First-principles data

Q: What does PET-OMAD-S (machine-learned potential) give for rhombohedral ordered Hg0.5Cd0.5S (R3m)?
A: The volume is 25 Å³ per atom.

Q: What does PBE give for wurtzite AlN (P63mc) (+1.5% biaxial strain in the (0001) plane)?
A: The volume is 11 Å³ per atom.
When unstrained AlN (P63mc) is measured, the volume is 10.43 Å³/atom (diffraction).

Q: What does r²SCAN give for C15 HfZn2 (Fd-3m) (+1.6% biaxial strain in the (001) plane)?
A: The volume is 16 Å³ per atom.
Experiment gives unstrained HfZn2 (Fd-3m) a volume of 16.34 Å³/atom (diffraction).

Task: estimate the MACE-MPA-0 (machine-learned potential) result for HfPt2Sn (Fm-3m).
Answer: volume 18 Å³ per atom

Q: What does WC give for hexagonal ordered Mo0.5W0.5C (P-6m2)?
A: The volume is 10 Å³ per atom.

Task: estimate the PBEsol result for rhombohedral Y2ScGaN4 (R-3m).
Answer: volume 12 Å³ per atom

Task: estimate the r²SCAN result for tetragonal NbW3 (P4/mmm).
Answer: volume 16 Å³ per atom

Task: estimate the PET-OMAD-S (machine-learned potential) result for rhombohedral CdMgSSe (R3m).
Answer: volume 25 Å³ per atom

Q: What does PBE give for rock-salt hafnium carbide (Fm-3m)?
A: The volume is 12 Å³ per atom.

Task: estimate the SevenNet-0 (machine-learned potential) result for CrB-type niobium monoboride (ε_[010] = +1%, uniaxial).
Answer: volume 12 Å³ per atom
Experimentally, unstrained NbB (Cmcm) has a volume of 11.39 Å³/atom (diffraction).

Task: estimate the SevenNet-0 (machine-learned potential) result for B1 magnesium sulfide (ε_[110] = +1.5%, uniaxial).
Answer: volume 18 Å³ per atom
Experimentally, unstrained MgS (Fm-3m) has a volume of 17.61 Å³/atom (diffraction).

Task: estimate the PBEsol result for hexagonal SrMgSi (P-6m2).
Answer: volume 27 Å³ per atom